{"compound": "Bi4Te3SSe2", "space_group": "Pm", "system": "-2% uniaxial strain along [001]", "method": "GFN1-xTB (tight binding)", "average volume per atom [Å³/atom]": 27}
{"compound": "Hg4PbSeTe4", "space_group": "R3m", "method": "LDA", "average volume per atom [Å³/atom]": 35}
{"compound": "GaSc3O6", "space_group": "R3", "system": "-3% biaxial strain in the (11-20) plane", "method": "PBEsol", "remark": "doubtful", "orientationally averaged effective hole mass (harmonic average) [m_0]": 1.272}
{"compound": "PtCu6", "space_group": "R-3m", "method": "PBEsol", "formation energy from the elements [eV per atom]": 0.0}
{"compound": "PbZrSr2O6", "space_group": "Pmm2", "system": "at 6 GPa", "method": "PBEsol", "average volume per atom [Å³/atom]": 14}
{"compound": "ZrVCl6", "space_group": "Fm-3m", "method": "SevenNet-0 (machine-learned potential)", "remark": "not the ground state", "v_L (polycrystal) [km s⁻¹]": 4.606, "polycrystalline transverse sound velocity [km s⁻¹]": 2.437, "elastic Debye temperature θ_D [K]": 256.7}
{"compound": "Ge2V3O8", "space_group": "P21/c", "method": "PBE+U", "average volume per atom [Å³/atom]": 12}
{"compound": "In2GaAlO6", "space_group": "R3", "system": "+2.4% biaxial strain in the (0001) plane, other dimensions held", "method": "SevenNet-0 (machine-learned potential)", "strain energy [meV per atom]": 16.76, "mean in-plane normal stress in the tension-positive convention [GPa]": 9.473}
{"compound": "theta-iron carbide", "system": "+1% uniaxial strain along [001]", "method": "SevenNet-0 (machine-learned potential)", "strain energy [meV per atom]": 0.485, "uniaxial tensile stress (negative in compression) [GPa]": 1.669}
{"compound": "Al2Ni5Pt", "space_group": "R-3m", "system": "at 6 GPa", "method": "PBE", "average volume per atom [Å³/atom]": 12}
{"compound": "mercury telluride (HgTe)", "space_group": "F-43m", "system": "at 1 GPa", "method": "PBE", "average volume per atom [Å³/atom]": 36, "measured": "HgTe (F-43m) at ambient pressure: volume 33.50 Å³/atom (diffraction)"}
{"compound": "Fe6CoPt5", "space_group": "P4/mmm", "method": "PBEsol", "average volume per atom [Å³/atom]": 13}
{"compound": "α-sodium disulfide", "space_group": "P-62m", "method": "HSE06@PBE", "calculated bandgap [eV]": 1.9}
{"compound": "Pb2ScPTe6", "space_group": "Fm-3m", "method": "PBE", "density of electronic states g(E) within roughly 0.2 eV on either side of the Fermi level [states/eV per atom]": 0.430}
{"compound": "Al2PBi", "space_group": "R-3m", "method": "PBE", "calculated bandgap [eV]": 0.0}
{"compound": "WTeMo2O12", "space_group": "P4", "method": "PBE", "remark": "doubtful", "orientationally averaged effective hole mass (harmonic average) [m_0]": 1.860}
{"compound": "KCrS2", "space_group": "R-3m", "system": "no spin", "method": "PBE", "total energy with respect to the ferromagnetically initialized calculation [meV per Cr atom]": 1357}
{"compound": "Ni3Pd3CoMn", "space_group": "P4mm", "system": "+2% uniaxial strain along [001]", "method": "PET-OMat-S (machine-learned potential)", "strain energy [meV per atom]": 1.829, "uniaxial tensile stress (negative in compression) [GPa]": 2.344}
{"compound": "HAuO2", "space_group": "Pmn21", "method": "PBE", "calculated smallest direct gap [eV]": 1.742}
{"compound": "Sn2Cu3Ni3", "space_group": "P-6m2", "method": "LDA", "average volume per atom [Å³/atom]": 13}
{"compound": "Na2FeO4", "space_group": "Cmcm", "system": "-1.6% biaxial strain in the (001) plane", "method": "PET-OMat-S (machine-learned potential)", "average volume per atom [Å³/atom]": 14}
{"compound": "RuTiS4", "space_group": "Cmmm", "system": "at 7.5 GPa", "method": "PBEsol", "density of electronic states g(E) within roughly 0.2 eV on either side of the Fermi level [states/eV per atom]": 0.606}
{"compound": "Ca2AsVO6", "space_group": "I4/m", "system": "on the lattice of Ca2SbVO6", "method": "PBEsol", "remark": "doubtful: the gap is so narrow that the bands may be crossed or inverted", "calculated smallest direct gap [eV]": 0.118}
{"compound": "Bi2MnCa", "space_group": "I-4m2", "method": "PET-OMat-S (machine-learned potential)", "incompressibility [GPa]": 40}
{"compound": "YScO3", "space_group": "P2/m", "system": "+0.5% biaxial strain in the (001) plane", "method": "PBE", "longest O bond length in the first coordination shell [angstrom]": 2.890, "ε_zz (z normal to the (001) plane) [%]": -0.521}
{"compound": "TaSiC2", "space_group": "P3m1", "system": "P3m1 order with 25% unlike pairs", "method": "RPBE", "density of electronic states g(E) within roughly 0.4 eV on either side of the Fermi level [states/eV per atom]": 0.308}
{"compound": "W2Ta", "space_group": "I4/mmm", "method": "PET-OMat-S (machine-learned potential)", "formation energy from the elements [eV per atom]": -0.1}
{"compound": "natrite (sodium carbonate)", "system": "-0.75% biaxial strain in the (001) plane", "method": "PET-OMat-S+D3(BJ) (machine-learned potential)", "strain energy [meV per atom]": 0.509, "mean in-plane normal stress in the tension-positive convention [GPa]": -0.941}
{"compound": "Au2CuCl3", "space_group": "P-3m1", "method": "PBEsol", "average volume per atom [Å³/atom]": 18}
{"compound": "K3S2O", "space_group": "P3", "system": "-0.8% biaxial strain in the (0001) plane", "method": "PBE", "CBM effective mass [m_0]": 0.49}
{"compound": "WHfLi2O6", "space_group": "R3", "system": "+4.5% shear strain between [0001] and [1-100]", "method": "SevenNet-0 (machine-learned potential)", "strain energy [meV per atom]": 5.819, "shear stress σ_s [GPa]": 3.659}
{"compound": "monoclinic tungsten trioxide", "space_group": "P21/c", "method": "r2SCAN", "calculated bandgap [eV]": 1.4, "measured": "band gap 2.7 eV (indirect)"}